Task: estimate the GAM result for neutral v(Ir) in Sr-La-Ir compound SrLaIr (space group P3m1) (27-atom cell, from the pure elements) (remark: doubtful: it includes the strain energy of another functional's geometry).
Answer: defect formation enthalpy ΔH_f -0.1 eV

Task: estimate the r²SCAN result for neutral v(Cu) in Sc-Hf-Cu compound Sc₃HfCu₂ (space group P4/mmm) (24-atom cell, from the pure elements).
Answer: defect formation enthalpy ΔH_f 1.3 eV

Task: estimate the HISS result for a thin (10-10)-oriented layer of Ta-W compound TaW₆ (about 10 Å thick ({541} on the underlying cubic axes), with Nb for the outermost W).
Answer: electronic DOS in a window of about ±0.2 eV centered on the Fermi energy 0.509 states/eV per atom

Q: What does r²SCAN+D4 give for a (100)-oriented surface of silver aluminum sulfide AgAlS₂ (space group Pna2₁) (16.4 Å film)?
A: The IP is 6.2 eV.

Q: What does r²SCAN give for Sn substituting for Bi in Na2YBiTe4 (space group P2/m) (1 in 4)?
A: The unit-cell edge length a is 7.734 Å, the lattice parameter b is 4.432 Å, the c lattice constant is 7.940 Å, the average nearest-neighbor distance at the 6-coordinate dopant site is 3.089 Å and the volume change per atom is -0.594 %.

Task: estimate the SG4 result for a (100)-oriented surface of Au-Cu-Sn compound Au₂Cu₂Sn (space group P4/mbm) (3.5 Å film).
Answer: WF 4.3 eV

Q: What does BEEF-vdW give for a (010)-oriented surface of lanthanum tungsten molybdenum carbide La₂WMoC₃ (space group Cm) (8.5 Å film) (remark: doubtful: it includes the strain energy of another functional's geometry)?
A: The surface energy γ is 1.6 J/m².

Q: What does rev-vdW-DF2 give for the niobium molybdenum selenide NbMo₃Se₈ (space group P-6m2)?
A: The electronic DOS in a window of about ±0.4 eV centered on the Fermi energy is 0.251 states/eV per atom.

Task: estimate the HSE result for Ti4Ni7Ge6 (space group Im-3m).
Answer: electronic DOS in a window of about ±0.4 eV centered on the Fermi energy 0.629 states/eV per atom

Task: estimate the r²SCAN result for N(O) (next to 1 Sn) in strontium manganese tin oxide Sr₄MnSnO₈ (space group P4/mmm) (1 in 16) (remark: not the ground state).
Answer: electronic DOS in a window of about ±0.4 eV centered on the Fermi energy 0.100 states/eV per atom, total spin magnetic moment of the cell 5 μB and largest on-site spin moment 2.708 μB

Q: What does GGA-PBEsol give for a neutral Ga interstitial in Cr3GaTiSe8 (space group R3m) (26-atom cell, from the pure elements)?
A: The defect formation enthalpy ΔH_f is 0.9 eV.

Task: estimate the mBEEF result for In3GaAs4 (space group Amm2).
Answer: calculated band gap E_g 0.2 eV
In experiments on In0.75Ga0.25As (alloy, F-43m), the band gap is 0.57 eV (12 K, band-to-band photoluminescence peak).

Task: estimate the GGA-PBEsol result for Sn substituting for Si in Pd4Si (space group Fdd2) (1 in 6) (remark: doubtful).
Answer: substitutional energy 0.6 eV

Task: estimate the HSEsol result for a (100)-oriented surface of palladium copper arsenide Pd₇CuAs₂ (space group I4/mmm) (5.9 Å film).
Answer: calculated band gap E_g 0.0 eV

Q: What does vdW-DF3-opt2 give for a (010)-oriented surface of Ba-Sr-Ca compound Ba₄Sr₃Ca₂ (space group C2/m) (6.7 Å film)?
A: The electronic DOS in a window of about ±0.2 eV centered on the Fermi energy is 1.479 states/eV per atom.

Q: What does LAK give for a (001)-oriented surface of tin oxide SnO₂ (space group Fd-3m) (11.2 Å film) (remark: doubtful: it includes the strain energy of another functional's geometry)?
A: The surface energy γ is 1.1 J/m².

Task: estimate the HSE result for neutral Bᵢ in La-Ir-Zn compound LaIr₃Zn₂ (space group P6/mmm) (36-atom cell).
Answer: electronic DOS in a window of about ±0.4 eV centered on the Fermi energy 0.435 states/eV per atom

Q: What does PET-OMAD-S+D3(BJ) (machine-learned potential) give for Hg₂ZnSTe₂ (space group I-4m2) (remark: without LO-TO splitting)?
A: The ω_max(Γ) is 233 1/cm.

Q: What does HSE give for the (11-20) surface of PbMn2O6 (space group P-31m) (9.8 Å film) (remark: not the ground state)?
A: The electronic DOS in a window of about ±0.2 eV centered on the Fermi energy is 0.145 states/eV per atom, the spin polarization around the Fermi energy is 50.96 % and the largest on-site spin moment is 2.633 μB.

Q: What does r²SCAN+rVV10 give for Mn(Al) in aluminum boride AlB₂ (space group P6/mmm) (1 in 24) (remark: doubtful)?
A: The substitutional energy is -0.9 eV.

Task: estimate the GGA-PBEsol result for Ga(Au) (next to 10 Au and 2 Sc) in Sc-Au compound ScAu₅ (space group P-62m) (1 in 30).
Answer: electronic DOS in a window of about ±0.4 eV centered on the Fermi energy 0.478 states/eV per atom

Q: What does r²SCAN give for Cd(In) in yttrium scandium indium nitride Y₂Sc₃InN₆ (space group P4mm) (1 in 4)?
A: The unit-cell edge length a is 3.302 Å, the c lattice constant is 14.11 Å, the average nearest-neighbor distance at the 6-coordinate dopant site is 2.443 Å and the volume change per atom is 0.259 %.

Q: What does HSE give for In₄AlN₃P₂ (space group R3m)?
A: The electronic DOS in a window of about ±0.2 eV centered on the Fermi energy is 0.056 states/eV per atom.

Task: estimate the HSE result for the platinum aluminum germanide Pt₇AlGe₂ (space group I4/mmm) (remark: doubtful: it includes the strain energy of another functional's geometry).
Answer: E_form -0.7 eV per atom